Computed values

MACE-MPA-0 (machine-learned potential) predicts that HfSeI2 (space group R3m) has a volume of 37.3 Å³ per atom. DFT (r2SCAN) gives Ba2Cu2HfS5 (space group C2/m) a volume of 22.2 Å³ per atom. PBEsol+DMFT predicts that Fe2CoGe (space group F-43m) has a largest lasting moment of a d shell in the paramagnet of 2.458 μB and a largest instantaneous moment of a d shell of 2.684 μB. PET-OMat-S (machine-learned potential) predicts that MoAs (space group P63/mmc) has a bulk modulus of 170 GPa. r2SCAN+rVV10 gives CoAu2CuSn4 (space group P3m1) an energy of formation of -0.06 eV per atom. DFT (r2SCAN) gives IrSnTe4 (space group C2/m) (P2/m order with 0% unlike pairs) a volume of 28.7 Å³ per atom. PET-OMat-S (machine-learned potential) predicts that Sc4Rh8Zn2AlGa (space group I4/mmm) has a lowest optical phonon at the zone centre (negative if imaginary) of 109.2 cm⁻¹. PET-OMAD-S (machine-learned potential) gives InTe (space group Fm-3m) (-1.2% uniaxial strain along [111]) a volume of 28.9 Å³ per atom. When unstrained InTe (Fm-3m) is measured, the volume is 29.22 Å³/atom (diffraction). r2SCAN-L predicts that TiVMo2O6 (space group R3) (remark: doubtful: the run may have ended in a false, metastable or unconverged electronic or spin state) has a net moment of 0.30 μB per atom. SevenNet-l3i5 (machine-learned potential) predicts that Hf8Ni4As3P (space group Cm) (-0.75% biaxial strain in the (001) plane) has a volume of 17.0 Å³ per atom. DFT (r2SCAN) gives Ca4RuO6 (space group R-3c) (-1.6% uniaxial strain along [0001]) a lattice constant a of 9.420 Å, a lattice constant c of 10.91 Å, a density of 4.245 g/cm³, a mean distance to the nearest neighbour of 2.140 Å, a shortest distance from O to its first shell of neighbours of 2.014 Å and a longest distance from O to its first shell of neighbours of 2.014 Å. DFT-PBEsol predicts that PdPt5B2 (space group Immm) has an elastic Debye temperature of 274.6 K. HSE06+D3 gives C8H12S4 (space group P-1) (at 1 GPa) a lattice constant a of 6.421 Å, a lattice constant b of 6.471 Å, a lattice constant c of 6.882 Å, a density of 1.569 g/cm³, a mean distance to the nearest neighbour of 1.247 Å and a shortest distance from S to its first shell of neighbours of 1.356 Å. SevenNet-l3i5+D3(BJ) (machine-learned potential) gives C24Cl16N2 (space group P21/c) a lowest optical phonon at the zone centre (negative if imaginary) of 18.38 cm⁻¹. DFT (r2SCAN) predicts that In5Ga2PSb6 (space group R3m) has a density of 5.469 g/cm³, a mean distance to the nearest neighbour of 2.699 Å, a lattice constant a of 4.486 Å, a lattice constant c of 77.08 Å and a mean distance from the P site to its 4 nearest neighbours of 2.608 Å. PBEsol+DMFT predicts that MAX-phase Mo2GaC (-1.6% uniaxial strain along [0001]) has a largest lasting moment of a d shell in the paramagnet of 0.074 μB, a largest instantaneous moment of a d shell of 1.745 μB and a mass enhancement of the quasiparticles of 1.097. MACE-MPA-0+D3(BJ) (machine-learned potential) predicts that BeMg3SeTe3 (space group Amm2) has a volume of 28.2 Å³ per atom. hybrid DFT (HSE06) gives Cd5MgSe4Te2 (space group P3m1) (+1.6% uniaxial strain along [11-20], other dimensions held) a calculated band gap of 1.03 eV. EV93 predicts that Cs2AuRhCl6 (space group Fm-3m) has a median energy of the optical transitions of 1.945 eV. PBEsol+DMFT predicts that Ru2RhNi2Ga5 (space group R-3m) has a calculated band gap of 0.00 eV. DFT-PBEsol predicts that NaCuMnTeSe (space group P3m1) has a calculated band gap of 0.00 eV. hybrid DFT (HSE06) predicts that Ga5NAs2Sb2 (space group R3m) has a density of states within about 0.2 eV of the Fermi level of 0.092 states/eV per atom. WC predicts that LuHfNi2Ga4 (space group Amm2) has a density of states within about 0.2 eV of the Fermi level of 0.238 states/eV per atom. PET-OMat-S (machine-learned potential) gives LaRu2Zn2C (space group P4/mmm) a volume of 16.1 Å³ per atom. PBEsol+D3 predicts that Mg7Tl (space group P-6m2) (remark: doubtful: it includes the strain energy of another functional's geometry) has an energy of formation of -0.06 eV per atom. PET-OMAD-S (machine-learned potential) predicts that Sc4Hf2TlIn (space group P4/mmm) (+1.5% biaxial strain in the (001) plane, other dimensions held) has an energy relative to the unstrained cell of 4.212 meV/atom and a mean in-plane stress, positive in tension of 2.001 GPa. DFT-PBEsol gives Y2ScHf3Ir6 (space group Immm) an energy of formation of -0.85 eV per atom. DFT (r2SCAN) predicts that NbV3Co4Si4 (space group Pm) has an energy of formation of -0.59 eV per atom. DFT (r2SCAN) gives Y4PbPTe2 (space group Imma) a density of 6.216 g/cm³, a mean distance to the nearest neighbour of 3.023 Å, a lattice constant a of 8.629 Å, a lattice constant b of 12.20 Å, a lattice constant c of 8.615 Å and a mean distance from the Pb site to its 6 nearest neighbours of 3.001 Å. hybrid DFT (HSE06) predicts that MgBeCd4S6 (space group Cm) (on the lattice of MgBeHg4S6) has a mean distance to the nearest neighbour of 2.348 Å and a mean distance from the Cd site to its 4 nearest neighbours of 2.560 Å. MACE-MPA-0 (machine-learned potential) predicts that CoSn2Si2 (space group C2/m) has an energy of formation of 0.05 eV per atom. HSEsol gives NbHfPt2Se8 (space group C2/m) (on the lattice of NbHfPt2S8) a calculated band gap of 0.00 eV.